Simulation summary

r²SCAN gives a (11-20) slab of trigonal NiAuBi2 (P-3m1) (treated as non-magnetic) a γ_surf of 0.65 J/m^2.

HSE06 with spin-orbit coupling where it matters, at 300 K predicts that Aurivillius-phase strontium bismuth tantalum oxide (Cmc2_1) has an electron density-of-states effective mass (HSE06) of 0.94 m_e.

r2SCAN+rVV10 gives tetragonal Ca3EuO4 (P4/mmm) a mean atomic volume of 14.3 Å³ per atom.

r²SCAN predicts that orthorhombic AcHf4N6 (Cmcm) has a mean atomic volume of 13.2 Å³ per atom.

HSE predicts that orthorhombic cadmium diphosphide has a mean atomic volume of 23.5 Å³ per atom. Experimentally, CdP2 (Pna21) has a volume of 23.07 Å³/atom (diffraction).

r²SCAN gives triclinic Li8Fe4O11 (P1) a bulk modulus B of 98 GPa.

r2SCAN+U gives Mg24CdZn4Ni3O32 (I4/mmm) a volumetric mass density of 4.50 g/cm3 and a formation energy with respect to competing phases of 27 meV per atom.

r²SCAN gives interstitial Zn in Ba3Zr2O7 (I4/mmm) a ΔV on adding one Zn atom of 8.7 Å3 and a net cell magnetic moment change ΔM for one added Zn atom of 0.00 Bohr magnetons.

r²SCAN gives triclinic Pb15Zr16WO48 (P1) a maximum local magnetic moment of 1.63 Bohr magnetons and a magnetization of 0.04 T.

r²SCAN predicts that a (321) slab of A15 Zr3Au (Pm-3n) has a γ_surf of 1.91 J/m^2.

G₀W₀@r2SCAN (with r2SCAN's spin-orbit coupling added) gives CdSnSbP (Cc) a calculated G0W0+SOC direct band gap of 0.44 eV and a calculated minimum direct gap minus fundamental gap from G0W0 with spin-orbit coupling of 0.00 eV.

an estimate of Ce³⁺'s light (PBEsol ΔSCF and a learned potential's force constants) predicts that LaAg(CO3)2 (C2/c) has an estimated Ce³⁺ Stokes shift of 0.21 eV and an estimated bandwidth of each component of the Ce³⁺ emission doublet at room temperature of 200 meV.

G0W0 with spin-orbit coupling gives HgCdTe2 (I-42d) a calculated electronic band gap of 0.48 eV.

r2SCAN+U gives triclinic Li2Cu5Si4O14 (P-1) a bulk modulus B of 84 GPa.

band alignment (HSE06, as a correction to r2SCAN+rVV10) gives a (010) slab of monoclinic Li2NbOF5 (Cm) a HSE06 limiting barrier height for carriers from InP of 1.28 eV, a hybrid-functional (HSE06) hole barrier ΔEv from InP for the most stable surface of 3.40 eV and an E_CBM − E_CBM(InP) for the most stable facet in HSE06 of 1.28 eV.

r²SCAN predicts that monoclinic Zr3NbC4 (C2/m) has a volumetric mass density of 6.86 g/cm3, a formation energy with respect to competing phases of -1 meV per atom, a cohesive energy of 7.67 eV/atom and a density of states at the Fermi energy of 0.21 per eV per atom.